Simulation summary

manganese distannide (I4/mcm, tetragonal) by HSEsol => formation energy from the elements 0.0 eV atom⁻¹ [observed: formation enthalpy = -27.4 kJ/mol (tetragonal, 298 K)]
A15 Mo3Ga (Pm-3n, cubic) by optB86b-vdW => cell length a 4.940 Å [observed: a = 4.944 Å (A15)]
Heusler Mn2VAl by r²SCAN0 => cell length a 6.273 Å [observed: a = 5.897 Å (L2_1)]
FeSi-type cobalt monosilicide by revTPSS => volume 10 Å3/atom
KIn(TeO3)2 (Pnma, orthorhombic), using the r²SCAN-relaxed structure by r²SCAN with independent particles and HSE06's gap, where absorption reaches 1 per μm => calculated optical energy gap 4.38 eV
Na3VB6O13 (P2_12_12_1, orthorhombic) by optB86b-vdW => cell length a 7.670 Å, cell parameter along the b axis 10.218 Å, length of lattice vector c 12.444 Å [observed: a = 7.736, b = 10.188, c = 12.57 Å (273 K, diffraction, on the paper's own axes)]
dolerophanite (copper oxysulfate) by MACE-MPA-0 (a learned potential that was trained on PBE), at its own relaxed structure and not DFT's => formation energy from the elements -0.9 eV atom⁻¹ [observed: formation enthalpy = -223.8 kcal/mol, or -1.213 eV/atom (single crystal, 298 K)]
Li2B4O7 (I41cd) by B3LYP => volume 10 Å3/atom [observed: volume = 8.85 Å³/atom (diffraction)]
calcium metatantalate (Pnma, orthorhombic), using the r²SCAN-relaxed structure by HSE06, changed by as much as spin-orbit coupling changes the semilocal one => calculated E_gap 5.1 eV [observed: CaTa2O6 (phase not stated): band gap = 4.0 eV]
tetragonal TlInTe2 (I4/mcm) by HSE06, corrected for spin-orbit coupling => formation energy from the elements -0.4 eV atom⁻¹
Zr3Al (Pm-3m, cubic) by r2SCAN => B_0 102 GPa
V4O7 (P-1) by HSE06+D3 => calculated E_gap 2.1 eV [observed: band gap = 0.15 eV]
eulytite (bismuth orthosilicate) by SCAN => cell length a 10.281 Å [observed: a = 10.278 Å (diffraction)]
orthorhombic SrPbO3 (Pnma) by revPBE => calculated E_gap 0.7 eV [observed: band gap = 1.76 eV (optical)]
Ru2Si3 (Pbcn) by r2SCAN => cell length a 11.082 Å, length of lattice vector c 5.537 Å [observed: a = 10.991, b = 8.905, c = 5.495 Å (diffraction, on the paper's own axes)]
huebnerite manganese tungstate by HSE06+D3 (remark: D3 may have made this false; near a switch in D3) => elastic modulus C33 282 GPa, elastic modulus C44 68.9 GPa, elastic modulus C66 37.1 GPa
IrAs3 (Im-3) by HSE06 => calculated minimum direct band gap 0.83 eV
orthorhombic heptachromium tricarbide by r²SCAN+rVV10 => volume 9 Å3/atom [observed: volume = 9.63 Å³/atom (diffraction)]
tetragonal sodium thioantimonate (P-42_1c, tetragonal) by r²SCAN-L => cell length a 7.084 Å, length of lattice vector c 7.291 Å [observed: a = 7.16, c = 7.291 Å (tetragonal, powder, structural analysis from earlier work)]
Na2CdGe2S6 (Cc), on the r2SCAN structure by B3LYP => calculated minimum direct band gap 3.68 eV
ZrSeS (P3m1, trigonal) by r²SCAN0 => calculated E_gap 2.3 eV [observed: ZrSeS (alloy, P-3m1): band gap = 1.32 eV (optical absorption)]
Cs2ZnGe3Te8 (P2_12_12_1, orthorhombic) by MS2 => cell length a 8.199 Å, cell parameter along the b axis 13.469 Å, length of lattice vector c 18.837 Å [observed: a = 8.134, b = 13.114, c = 18.826 Å (293 K, diffraction, on the paper's own axes)]
K3NaSn3Se8 (P4/nbm, tetragonal) by rev-vdW-DF2 => formation energy from the elements -0.8 eV atom⁻¹
gamma-copper(I) iodide by PBE+D3 => elastic modulus C33 57.8 GPa, elastic modulus C44 21.7 GPa, elastic modulus C66 21.7 GPa [observed: C44 = 18.2 GPa (sphalerite)]